formula	space group	case	theory	result	observed
cubic trisilver arsenate	P-43n, No. 218	-	HSE06	magnetic moment 0.00 Bohr magnetons per atom	-
orthorhombic As3 Cd2 Ga3 Se2	Imm2, No. 44	-	r2SCAN+rVV10	B0 65 GPa	-
TiCoGe	P-62m	-	r2SCAN	magnetic moment 0.00 Bohr magnetons per atom	-
K2CaTaAs3	Pnma	-	r2SCAN	average surface energy of the equilibrium crystal shape 0.29 J/m²; area fraction of the dominant facet family in the Wulff shape 38 %; flatness of the equilibrium crystal habit 1.83; elongation of the Wulff shape 1.83; particle sphericity from the Wulff construction 0.80; E_form (5 nm NP) -0.644 eV atom⁻¹	-
Ba2Al2Se5	Pbca	-	r2SCAN+rVV10	theoretical density 4.67 g/cm3; energy relative to the most stable decomposition products 5 meV atom⁻¹; cohesive energy (E_coh) 4.54 eV atom⁻¹	-
orthorhombic dimagnesium silicate	Cmc2_1, No. 36	-	r2SCAN	calculated VBM–CBM gap 5.75 eV	Mg2SiO4 (forsterite, Pnma): band gap 8.8 eV
HfNb2C2	Immm	-	r2SCAN	shear modulus μ 138 GPa; elastic modulus 341 GPa	-
triclinic Ag1 F8 In1 Zr1 (001)	P-1, No. 2	-	r2SCAN	γ_surf 0.39 J/m²	-
pyrochlore calcium pyroantimonate	-	-	r2SCAN	B0 164 GPa	Ca2Sb2O7 (Imma): bulk modulus 154.6 GPa (295 K, high-pressure X-ray diffraction to 9.23 GPa)
trigonal C6 Hf5 Nb1 (10-14)	P-3m1, No. 164	-	r2SCAN	γ_surf 1.76 J/m²	-
hexagonal Al1 C1 N1 W1 (10-10)	P6_3mc, No. 186	-	r2SCAN	γ_surf 2.86 J/m²	-
trigonal Ag1 Na3 S2 Se6 Y4	P3m1, No. 156	-	r2SCAN	magnetic moment 0.00 Bohr magnetons per atom	-
cubic pyrochlore calcium pyroniobate	-	-	r2SCAN	atomic volume 12.9 Å3/atom	volume 12.56 Å³/atom (diffraction)
Al2O3	P63/mmc	-	r2SCAN	magnetic moment 0.00 Bohr magnetons per atom	-
monoclinic Cs2 Hf1 Te3	P2_1/c, No. 14	-	HSE06	calculated VBM–CBM gap 0.83 eV	-
tetragonal Au1 Os1 Ta2	P4/nmm, No. 129	-	r2SCAN	B0 225 GPa	-
RhAsSe	P213	-	DD-r2SCANH with spin-orbit coupling	DD-r2SCANH minimum direct gap minus fundamental gap 0.46 eV	-
monoclinic Ge2 Na1	C2/m, No. 12	-	r2SCAN	magnetic moment 0.00 Bohr magnetons per atom	-
Ti2BeGe3Te	P4/nmm	(001) surface, slab: large	r2SCAN	F adsorption energy (r2SCAN) -0.04 eV	-
Ca2Ge3O8	C2/m	-	HSE06	calculated minimum direct band gap 5.38 eV	-
monoclinic Si3 Te1 Ti5	C2/c, No. 15	-	r2SCAN	atomic volume 16.3 Å3/atom	-
TiNb2WO10	P21/m	-	rev-vdW-DF2	formation energy per atom -2.70 eV atom⁻¹	-
monoclinic Hf1 O4 Sn1	P2/c, No. 13	-	r2SCAN+rVV10	shear modulus μ 87 GPa; elastic modulus 228 GPa	-
orthorhombic Co1 O12 Rb2 Te3	Pmna, No. 53	-	r2SCAN+U	shear modulus μ 85 GPa; elastic modulus 208 GPa	-